DFT results

crystal, symmetry, theory, remark, formation energy from the elements [eV atom⁻¹], lab value
HgNa2O2, I4/mmm, DFT-PBE, -, -1.05, -
ZnTe, F-43m, DFT (LDA), -, -0.43, "formation enthalpy = -119.2 kJ/mol (zincblende, 298 K)"
CdHgS2, P3m1, PET-OMAD-S (machine-learned potential), -, -0.41, -
B2 TiRu, -, DFT-PBEsol, -, -0.76, formation enthalpy = -154 kJ/mol (by calorimetry)
Al2W3ZrC2, P3m1, DFT-r2SCAN, -, -0.21, -
BeLiSb, P4/nmm, DFT (LDA), -, -0.24, -
half-Heusler CdLiN, F-43m, PET-OMat-S (machine-learned potential), -, 0.00, -
RuMoN, P4/nmm, vdW-DF, doubtful: it includes the strain energy of another functional's geometry, -0.16, -
TiTaWAl5, P4/mmm, r2SCAN+SOC, -, -0.25, -
Ti3Mo3Al2, R32, DFT-PBEsol, -, -0.27, -
Al2LaGe2, P-3m1, DFT-r2SCAN, -, -0.55, -
ordered Mg2Sn0.75Ge0.25, Pm-3m, PET-OMAD-S (machine-learned potential), -, -0.22, -
AlInSi, F-43m, PET-OMat-S (machine-learned potential), -, 0.30, -
Sr4TeO3, Pm-3m, rSCAN, doubtful: it includes the strain energy of another functional's geometry, -2.13, -
AlRhRuNb, P4mm, DFT-PBEsol, -, -0.62, -
Pb2Ni3O2, R-3m, DFT (LDA), doubtful: it includes the strain energy of another functional's geometry, -0.52, -
Al3BN4, P-43m, DFT-PBEsol, -, -1.24, -
L12 PtCu3, -, DFT-PBEsol, -, -0.13, "formation enthalpy = -43.19 kJ/mol (powder, direct synthesis calorimetry)"
C3Si5, P-4m2, PET-OMAD-S (machine-learned potential), -, 0.00, -
RuCu2Al, Fm-3m, DFT-r2SCAN, -, -0.04, -
ordered W0.5Mo0.5N, P3m1, r2SCAN+rVV10+SOC, -, -0.21, -
ScP2, P6/mmm, DFT-r2SCAN, -, -0.52, -
ZrSiC2, R3m, DFT-r2SCAN, -, -0.11, -
Ta3Ru2Al, P4/mmm, DFT-r2SCAN, -, -0.29, -